1. trigonal ScGe2SbTe5 (No. 156), +2% biaxial strain parallel to (0001), zero out-of-plane strain: revTPSS computed minimum direct band gap 0.524 eV
2. orthorhombic tridymite (SiO2) (C2221), +2% uniaxial strain along [010], other dimensions held: LDA computed minimum direct band gap 5.816 eV [lab value: unstrained SiO2 (P42/mnm): optical gap = 8.75 eV (single crystal, 290 K, optical absorption threshold)]
3. CdSnCl4 (C2/m): GLLB-SC computed minimum direct band gap 4.920 eV
4. tetragonal Cd3SeTe2 (No. 119), -0.8% biaxial strain parallel to (001): PBE0@PBE (remark: doubtful: the k-mesh, or the interpolation on it, may be too coarse) computed minimum direct band gap 1.987 eV
5. orthorhombic NaSH (No. 57): PBE0@PBE computed minimum direct band gap 4.947 eV
6. trigonal BaCa2F6 (No. 164), +0.8% biaxial strain parallel to (0001): AM05 computed minimum direct band gap 6.995 eV
7. monoclinic ordered GeS0.25Te0.75 (No. 6), +2.25% biaxial strain parallel to (001), zero out-of-plane strain: PBE computed minimum direct band gap 0.481 eV
8. orthorhombic ordered Ga0.8Al0.2P (No. 44): HSE06@PBE computed minimum direct band gap 2.426 eV
9. Mg3Zn5O8 (Pm): vdW-DF2 computed minimum direct band gap 1.641 eV
10. Ga3V3N8 (P-6), +0.8% uniaxial strain along [11-20]: revPBE (remark: doubtful: the gap is so narrow that the bands may be crossed or inverted) computed minimum direct band gap 0.603 eV
11. GaBPSb (P3m1), -1.6% biaxial strain in the (10-10) plane: GLLB-SC computed minimum direct band gap 1.062 eV
12. trigonal In2AlSb3 (No. 156): r2SCAN computed minimum direct band gap 0.480 eV
13. zincblende Si0.5Ge0.5 (No. 216): LDA computed minimum direct band gap 1.675 eV
14. trigonal InGaAl2P4 (No. 156): HSE06 computed minimum direct band gap 1.939 eV
15. half-Heusler ScPtSb (No. 216): HSE06 computed minimum direct band gap 1.137 eV
16. monoclinic KHAs2O6 (No. 14), +1.2% biaxial strain parallel to (100): HSE06@PBE computed minimum direct band gap 4.528 eV